crystal & symmetry & case & measured & method & theoretical widest gap near the Fermi level [eV] & theoretical gap between filled and empty levels [eV] \\
\hline
AlGa₃O₆ & R3 & neutral missing O atom (site 1 of 2), 40-atom simulation cell & Al0.5Ga1.5O3 (alloy, monoclinic beta, C2/m): band gap = 5.15 eV (film, XPS energy loss onset) & HSE06@PBE & 3.542 & 3.542 \\